- Hg2SeS (P-4m2), neutral Se vacancy, 32-atom cell, from the pure elements: LAK (remark: doubtful: it includes the strain energy of another functional's geometry) formation energy 0.21 eV
- rhombohedral AgAuI2 (#160), (11-20) surface plane, 4.6 Å slab: DFT (PBEsol) IP 4.97 eV
- Sr2OS (R-3m): PBE0@PBE computed lowest direct band-gap energy E_dir 4.731 eV
- cubic LiNaPt4 (#216): optB86b-vdW (remark: doubtful) density of electronic states g(E) within roughly 0.4 eV on either side of the Fermi level 0.409 states/eV per atom
- cubic boron monoarsenide, neutral interstitial As, 54-atom simulation cell: PBE+D3(BJ) (remark: doubtful) total spin magnetic moment of the cell 0.472 μB, maximum local spin moment 0.094 μB
- Ge3Sn (C2/m): PET-OMat-S (machine-learned potential) E_form 0.06 eV/atom
- rhombohedral AlAsBSb (#160), (11-20) surface plane, 5.8 Å slab: r2SCAN meta-GGA IP 4.35 eV
- CdZn3O4 (Pm), under -1.5% of biaxial strain in the (001) plane (on the ordered crystal's own axes): HSE06 hybrid DFT computed largest energy gap near the Fermi level 1.881 eV, computed E_gap (HOMO-LUMO) 1.881 eV [experiment: CdZn3O4 (alloy, P63mc): band gap 2.46 eV (film, near-band-edge luminescence)]